Computed values

Sc2AlBiO6 [R3, rhombohedral] | SevenNet-0 (machine-learned potential) | average volume per atom: 12.1 Å3/atom
NiIr2Sn2 [I4_1/amd, tetragonal] | PBE | enthalpy of formation: 0.08 eV/atom
SnGeSi2O8 [R3m, rhombohedral] | HSE06@PBE | theoretical lowest direct bandgap: 4.937 eV
InB5N6 [P-6m2, hexagonal] | LDA (remark: doubtful: it includes the strain energy of another functional's geometry) | enthalpy of formation: 0.02 eV/atom
W2Se3S, nanosheet, both in-plane lattice constants changed by +1% | Stillinger-Weber (force field) | E_strain: 2.864 meV per atom | mean in-plane 2D stress (positive = tensile): 1.474 N/m
Zr4S4Te3Se, nanosheet, same cell size and shape as Sn4S4Te3Se | LDA | electron affinity (EA): 5.07 eV
TaW7 [C2/m, monoclinic], (001) plane strained biaxially by -1.5% | PBEsol | average volume per atom: 15.6 Å3/atom
paraelectric LiNbO3 | PBEsol | average volume per atom: 10.6 Å3/atom; vs expt.: volume 10.29 Å³/atom (diffraction)
Y2AsPS8 [I-4m2, tetragonal] | SevenNet-l3i5 (machine-learned potential) | enthalpy of formation: -0.85 eV/atom
Ga3PAs2 [P3m1, trigonal] | PET-OMAD-S (machine-learned potential) | elastic constant C44: 33.17 GPa | Poisson's ratio (Hill): 0.264 | estimated Vickers hardness (empirical correlation): 5.788 GPa | longitudinal sound velocity vl (polycrystalline): 4.915 km/s | speed of sound (shear waves, polycrystal): 2.783 km/s | Debye temperature from elastic constants: 329.8 K
Ga4PbSi [R3m] | MACE-MPA-0 (machine-learned potential) | bulk modulus B: 40 GPa
WMoSe4 [Pmma, orthorhombic] | PBE+D3(BJ) (remark: without LO-TO splitting) | highest optical phonon frequency at Γ: 339 cm⁻¹
IrS2 [P6_3/mmc, hexagonal] | PBE+D3(BJ) | theoretical band-gap energy: 0.00 eV; vs expt.: IrS2 (Pnma): optical gap 0.9 eV (300 K, direct)
GaIn3N4 [P-43m, cubic] | PBEsol+D3(BJ) | bulk modulus B: 154 GPa
LiV6O15F [Amm2] | r2SCAN | maximum atom-resolved spin moment: 0.000 Bohr magnetons
Co3Ni2Si10 [C2/m, monoclinic] | PBE | enthalpy of formation: -0.46 eV/atom
β-Sn3N4 [P63/m] | MACE-MPA-0 (machine-learned potential) | average volume per atom: 17.1 Å3/atom
CdZnP2S6 [C2, monoclinic], (001) plane strained biaxially by +2% | PBE+D3(BJ) | E_strain: 6.422 meV per atom | average in-plane stress (σxx + σyy)/2 (tensile > 0): 2.588 GPa
HfWN2 [P-6m2] | PBEsol | enthalpy of formation: -0.99 eV/atom
cubic perovskite SrTiO3 | PBE | Hill-averaged shear modulus GH: 108.5 GPa | modulus of elasticity (Hill average): 268.5 GPa | elastic constant C11: 314.4 GPa | elastic constant C12: 98.28 GPa | elastic constant C44: 108.8 GPa; vs expt.: shear modulus 116.8 GPa, Young's modulus 285 GPa, C11 316 GPa (cubic perovskite), C12 105 GPa (cubic), C44 121.5 GPa (single crystal, 300 K)
Mn3PdNi4 [Cmmm, orthorhombic] | MACE-MPA-0 (machine-learned potential) | enthalpy of formation: -0.07 eV/atom
PbZnTe2 [P-6m2, hexagonal], 1 GPa | HSE06@PBE | theoretical lowest direct bandgap: 0.886 eV
Ge3Si [P3m1, trigonal] | PET-OMAD-S (machine-learned potential) (remark: without LO-TO splitting) | highest optical phonon frequency at Γ: 386 cm⁻¹
NbP [Fm-3m, cubic] | r2SCAN | crystal density: 6.339 g/cc | mean nearest-neighbor separation: 2.532 angstrom | unit cell dimension a: 5.063 angstrom | average of the 6 shortest interatomic distances from the P site: 2.532 angstrom; vs expt.: NbP (tetragonal, I41md): density 6.54 g/cm³ (theoretical density)
FeSe [P6_3/mmc, hexagonal], 3 GPa | PBEsol | unit cell dimension a: 3.671 angstrom | unit-cell edge length c: 4.857 angstrom | crystal density: 7.898 g/cc | mean nearest-neighbor separation: 2.436 angstrom | average of the 8 shortest interatomic distances from the Fe site: 2.439 angstrom; vs expt.: FeSe (NiAs type, P63/mmc) at ambient pressure: a = 3.61, c = 5.87 Å; FeSe (P4/nmm) at ambient pressure: density 6.7 g/cm³ (300 K)
SiC [P3m1], +1.5% biaxial strain in the (10-10) plane | PBE | conduction-band effective mass: 0.36 m_e; vs expt.: unstrained SiC (phase not stated): electron mass 0.6 m_e
Zn4Sb2S [P4/mmm, tetragonal] | PBEsol (remark: doubtful) | density of states N(E) averaged over approximately EF ± 0.2 eV: 0.350 states/eV per atom
MgCd2SeTe2 [Cm], +3% uniaxial strain along [010] | PBE | E_strain: 3.523 meV per atom | uniaxial tensile stress (negative in compression): 1.110 GPa
SnGeS2 [P4mm] | rev-vdW-DF2 | crystal density: 4.570 g/cc | mean nearest-neighbor separation: 2.615 angstrom | unit cell dimension a: 4.750 angstrom | unit-cell edge length c: 4.114 angstrom | average of the 4 shortest interatomic distances from the S site: 2.653 angstrom
BaSrTi2O6 [Pmm2, orthorhombic], (100) plane strained biaxially by -1% | PBEsol | length of lattice vector b: 7.782 angstrom
Si3Ge7C2 [Cm] | PBE | average volume per atom: 18.7 Å3/atom
Co2Pd [Cmcm, orthorhombic], nonmagnetic calculation | PBE | density of states N(E) averaged over approximately EF ± 0.2 eV: 3.003 states/eV per atom | energy difference ΔE relative to the calculation started from ferromagnetic (FM) order: 363.7 meV per Co atom